Simulation summary

| Crystal | Symmetry | Case | Functional | Remark | Result | lab value |
|---|---|---|---|---|---|---|
| Fe3CoIr3In | Pmmm | - | SevenNet-l3i5 (machine-learned potential) | - | average volume per atom 14 A^3/atom | - |
| InGaAl2O6 | R3 | - | DFT-PBE | - | average volume per atom 10 A^3/atom | - |
| trigonal Li5Al4 | P-3m1 | (11-20)-oriented surface, 6.7 Å film | PBE+D3(BJ) | doubtful: it includes the strain energy of another functional's geometry | surface energy σ 1.1 J m⁻² | - |
| tetragonal CaH2GeO4 | I-42d | - | HSE06@PBE | - | calculated energy gap 6.2 eV | - |
| trigonal LaYO3 | P3m1 | neutral La self-interstitial (La_i), 30-atom cell, from the pure elements | DFT-PBEsol | - | defect formation enthalpy ΔHf 5.7 eV | - |
| orthorhombic PtSn4 | Ccce | (110)-oriented surface, 11.2 Å film | DFT (LDA) | - | electronic density of states near the Fermi level (within about 0.2 eV) 0.416 states/eV per atom | - |
| tetragonal ordered Sn0.5Si0.5O2 | P-42_1m | (100)-oriented surface, 4.5 Å film | DFT-PBE | - | IP 7.9 eV | - |
| monoclinic BaSnS2 | P2_1/c | - | DFT-r2SCAN | - | lattice constant a 6.142 angstrom; lattice constant b 12.30 angstrom; unit-cell parameter c 6.302 angstrom; mass per unit volume 4.494 g/cm3; nearest-neighbor distance averaged over all atoms 2.707 angstrom; angle β between the conventional lattice vectors a and c 96.50 deg | a = 6.092, b = 12.162, c = 6.246 Å (monoclinic, P21/c setting, powder XRD, on the paper's own axes), density = 4.6298 g/cm³ (monoclinic, X-ray density) |
| cubic SrF2 | Fm-3m | (110)-oriented surface, 8.2 Å film | DFT-r2SCAN | - | IP 6.9 eV | SrF2 (Fm-3m): ionisation energy = 10.96 eV (printed as work function, Fermi energy plus half the gap) |
| LiSbTe2 | P-3m1 | (10-10) surface, 14.8 Å film | DFT-PBEsol | - | surface energy σ 0.3 J m⁻² | - |
| GaAlO3 | R-3 | N substituting for O, 8.33% N | DFT-PBEsol | - | lattice constant a 4.914 angstrom; unit-cell parameter c 13.30 angstrom; average bond length at the dopant site (4 nearest neighbors) 1.995 angstrom; ΔV_atom/V_atom 1.165 % | - |
| monoclinic PdNiSi2 | P2_1/m | (010)-oriented surface, 10.2 Å film | DFT-PBE | - | electronic density of states near the Fermi level (within about 0.2 eV) 0.376 states/eV per atom | - |
| cubic CeS | Fm-3m | (110)-oriented surface, 5.9 Å film | revPBE | - | electronic density of states near the Fermi level (within about 0.2 eV) 3.336 states/eV per atom | - |
| hexagonal HfMoN2 | P-6m2 | neutral N monovacancy (V_N) (next to 3 Hf and 2 Mo), 32-atom cell | DFT-PBEsol | - | average outward movement of the atoms coordinating the defect site -0.055 angstrom; largest displacement of a host atom 0.113 angstrom | - |
| monoclinic Ga3Al2As4Sb | Cm | Ge dopant on a Ga site (Ge_Ga) (site 3 of 3), 1 in 9 | DFT-PBE | - | calculated HOMO-LUMO gap 0.000 eV | - |
| orthorhombic ordered WS1.5Se0.5 | Pmm2 | neutral S-on-Se antisite defect (S_Se), 24-atom cell, from the pure elements | PBE+D3(BJ) | - | defect formation enthalpy ΔHf -0.6 eV | - |
| KTlCl2 | P-3m1 | - | DFT-PBEsol | - | average volume per atom 31 A^3/atom | - |
| rhombohedral Mg2InAl3O8 | R-3m | neutral In-on-Al antisite defect (In_Al), 28-atom cell, from the pure elements | DFT-PBEsol | doubtful | defect formation enthalpy ΔHf 4.6 eV | - |
| perovskite SrSnO3 | Pnma | (100)-oriented surface, 11.6 Å film | DFT-PBE | - | IP 6.0 eV | SrSnO3 (Pnma): ionisation energy = 8.024 eV (film, 11 nm, in situ UPS) |
| NbWMo2S8 | Pmm2 | neutral W-on-Mo antisite (site 2 of 2), 24-atom cell | rSCAN | - | electronic density of states near the Fermi level (within about 0.4 eV) 0.282 states/eV per atom | - |
| Ti3O5 | Cmcm | (001) surface, 9.9 Å film | PET-OMat-S (machine-learned potential) | - | surface energy σ 1.0 J m⁻² | - |
| face-centered cubic Ac | - | (110)-oriented surface, 9.8 Å film | PET-MAD-S 1.6 (machine-learned potential) | - | surface energy σ 0.7 J m⁻² | - |
| monoclinic HfTi2N3 | P2/m | - | WC | - | electronic density of states near the Fermi level (within about 0.4 eV) 0.415 states/eV per atom | - |
| Ga2TeSe | R3m | sheet, 3 layers | PBE+D3(BJ) | doubtful | IP 5.3 eV | - |